DFT results

Task: estimate the PET-OMAD-S (machine-learned potential) result for cubic Ag3CuCl4 (space group #215).
Answer: atomic volume 23.5 Å^3/atom

Task: estimate the rev-vdW-DF2 result for the (010) surface of MnP-type PdSi (space group Pnma) (5.2 Å film).
Answer: E_vac − E_F 4.71 eV

Task: estimate the rev-vdW-DF2 result for a neutral vacant tellurium site (VTe) (next to 3 Ge and 3 Y) in trigonal YGe2InTe5 (space group #156) (36-site supercell, all Δμ = 0 relative to the elemental phases) (remark: doubtful).
Answer: E_form 2.55 eV

Q: What does Stillinger-Weber (force field) give for trigonal Zn2CdS2Se (space group #156)?
A: The atomic volume is 22.2 Å^3/atom.

Task: estimate the PBE+D3(BJ) result for monoclinic WNbS4 (space group #8).
Answer: atomic volume 17.8 Å^3/atom

Task: estimate the r2SCAN meta-GGA result for a nitrogen substitutional on oxygen (NO) (next to 1 Al) in trigonal YAlO3 (space group #156) (dopant: N, 16.7%).
Answer: total spin moment per cell 1 μB and largest local spin magnetic moment μ_spin 0.706 μB

Task: estimate the GGA-PBE result for a neutral Nb vacancy in ZrNbO4 (space group P-4m2) (24-atom cell).
Answer: density of states within about 0.4 eV of the Fermi energy 0.251 states/eV per atom

Q: What does GGA-PBE give for a boron substitutional on carbon (BC) in trigonal MoTiC (space group #156) (1 out of 9)?
A: The lattice parameter along the a axis is 3.020 angstrom, the cell parameter along the c axis is 4.830 angstrom, the average distance from the dopant site to its 6 nearest neighbors is 2.166 angstrom and the ΔV/V (per-atom volumes) is 0.499 %.

Task: estimate the PBE+D3(BJ) result for a 2D form of epsilon-InSe (space group #187) (number of layers: 2).
Answer: cleaving energy 0.32 J m-2

Task: estimate the r2SCAN meta-GGA result for the (110) surface plane of orthorhombic SnHgTi2 (space group #47) (9.7 Å thin film).
Answer: E_vac − E_F 4.27 eV

Task: estimate the r2SCAN meta-GGA result for Al3PAs2 (space group I-4m2).
Answer: direction-averaged hole mass m_h (harmonic mean) 0.298 m_0

Q: What does PET-OMAD-S (machine-learned potential) give for the (110) surface plane of cubic CsI (space group #225) (13.5 Å thin film)?
A: The surface energy per unit area is 0.13 J m-2.

Q: What does GGA-PBEsol give for F substituting for O (site 2 of 4) in MgZnW2O8 (space group P2) (1 in 16)?
A: The calculated max. energy gap near E_F is 3.065 eV and the calculated energy gap between occupied and unoccupied states is 0.000 eV.

Task: estimate the MACE-MPA-0 (machine-learned potential) result for hexagonal MoHfN2 (space group #187) (remark: doubtful: it relaxed to a cell whose proportions differ from the given one's by over 8%).
Answer: elastic constant C44 88.06 GPa, Poisson's ratio ν_H in the Hill approximation 0.323, longitudinal sound speed in the polycrystalline material 5.276 km/s, polycrystalline transverse sound velocity 2.700 km/s and elastic Debye temperature θ_D 406.5 K

Q: What does MACE-MPA-0 (machine-learned potential) give for tetragonal SnMgSe2 (space group #123)?
A: The atomic volume is 24.7 Å^3/atom.

Q: What does PBE0@PBE give for the (001) surface of rock-salt AgCl (space group Fm-3m) (16.6 Å film)?
A: The calculated minimum direct band gap is 4.571 eV.
When bulk AgCl (Fm-3m) is measured, the smallest direct gap is 5.1 eV (roughly, at an unstated temperature, from the absorption edge).

Q: What does GGA-PBE give for orthorhombic TiNb2HfO8 (space group #35)?
A: The density of states within about 0.4 eV of the Fermi energy is 0.449 states/eV per atom, the spin polarization around the Fermi energy is 57.87 % and the largest local spin magnetic moment μ_spin is 0.484 μB.

Q: What does DFT-LDA give for a sheet of Bi3Se4 (space group R-3m) (2 layers)?
A: The calculated band-gap energy is 0.00 eV.

Q: What does PBE+D3(BJ) give for the (111) surface plane of cubic BiMg3 (space group #221) (7.9 Å thin film)?
A: The E_vac − E_F is 3.96 eV.

Q: What does GGA-PBE give for neutral aluminum on the titanium site (AlTi) in rhombohedral AlTiC2 (space group #166) (28-site supercell, all Δμ = 0 relative to the elemental phases)?
A: The E_form is 2.58 eV.

Task: estimate the r2SCAN meta-GGA result for orthorhombic Sn2SiGeO8 (space group #47).
Answer: conduction-band effective mass 0.25 m_0

Q: What does DFT-LDA give for the (100) surface plane of tetragonal CuZrSiAs (space group #129) (5.5 Å thin film)?
A: The surface energy per unit area is 2.06 J m-2.

Task: estimate the GGA-PBEsol result for the (11-20) surface plane of hexagonal PbTaS2 (space group #194) (8.4 Å thin film).
Answer: E_vac − E_F 3.94 eV

Task: estimate the GGA-PBEsol result for monoclinic SnZr2Hf3O2 (space group #5).
Answer: enthalpy of formation -1.43 eV/atom

Q: What does WC give for the (010) surface plane of orthorhombic Ga2InAs3 (space group #44) (12.5 Å thin film)?
A: The E_vac − E_CBM is 4.16 eV.

Q: What does WC give for orthorhombic Fe2MoB4 (space group #71)?
A: The net magnetization is 0.20 Bohr magnetons per atom.

Q: What does GGA-PBEsol give for a (11-20) surface slab of Zn3Hg2S5 (≈8-Å-thick layer with the outermost S substituted by Se, indices in the ordered crystal's lattice basis)?
A: The E_vac − E_VBM is 5.78 eV.

Task: estimate the r2SCAN meta-GGA result for trigonal Ge3Si (space group #156).
Answer: calculated max. energy gap near E_F 0.498 eV and calculated energy gap between occupied and unoccupied states 0.498 eV

Q: What does PET-OMat-S (machine-learned potential) give for tetragonal SnNiAu (space group #139)?
A: The enthalpy of formation is -0.13 eV/atom.

Q: What does r2SCAN meta-GGA give for the (001) surface plane of Si-II (5.3 Å thin film) (remark: doubtful: it includes the strain energy of another functional's geometry)?
A: The surface energy per unit area is 0.70 J m-2.
As measured, Si (Fd-3m) has a surface energy of 1.23 J/m² ({111} implied).

Task: estimate the DFT-LDA result for a neutral vacant tellurium site (VTe) (site 1 of 4) in trigonal GeBi4Te7 (space group #164) (periodic cell with 36 atoms).
Answer: calculated max. energy gap near E_F 0.510 eV and calculated energy gap between occupied and unoccupied states 0.510 eV
In the lab, undoped GeBi4Te7 (P-3m1) shows a band gap of 0.22 eV (0 K, intrinsic conductivity against temperature).

Q: What does GGA-PBE give for the (11-20) surface plane of rhombohedral CrAgS2 (space group #160) (6.9 Å thin film)?
A: The E_vac − E_CBM is 4.69 eV.